Within PET-OMat-S+D3(BJ) (machine-learned potential), Sb2Te3 [R-3m] (+4.5% uniaxial deformation along [11-20]) (remark: without LO-TO splitting) is found to have a top zone-centre optical mode of 158 cm-1. Experimentally, unstrained Sb2Te3 (rhombohedral, R-3m) has a highest zone-centre phonon of 165 cm⁻¹ (Raman spectroscopy). Within MACE-MPA-0 (machine-learned potential), HfZrTi2O8 [I-4] (+1% (001) biaxial strain) is found to have a strain energy per atom of 2.902 meV per atom and an average in-plane stress (tensile positive) of 4.137 GPa. Li2Fe2PAs [P4mm] (NM calculation) was studied in PBEsol, where its calculated band-gap energy equals 0.00 eV. Co10NiCu [P3m1] was studied in MACE-MPA-0 (machine-learned potential) (remark: without LO-TO splitting), where its top zone-centre optical mode equals 260 cm-1. Within PET-MAD-S 1.6 (machine-learned potential), ordered W0.4Mo0.6N [P-6m2] (+1.6% (0001) biaxial strain) is found to have a strain energy per atom of 7.632 meV per atom and an average in-plane stress (tensile positive) of 7.451 GPa. In3GaP4 [Pmmm] was studied in PBE, where its average DOS within approximately ±0.2 eV of the Fermi level equals 0.357 states/eV per atom. ZrMoS4 [P-6m2] (-1.6% (0001) biaxial strain) was studied in PBE+D3(BJ) (remark: doubtful), where its average DOS within approximately ±0.2 eV of the Fermi level equals 0.153 states/eV per atom. Within PBE, Bi2RuFeO6 [R3] (+3% uniaxial deformation along [0001]) is found to have a unit-cell parameter a of 5.626 Å, a c of 14.25 Å, a density of 8.556 g cm⁻³, a nearest-neighbor distance averaged over all atoms of 2.082 Å, a min. Fe–1NN distance of 1.974 Å and a distance from Fe to its farthest first-shell neighbor of 2.213 Å.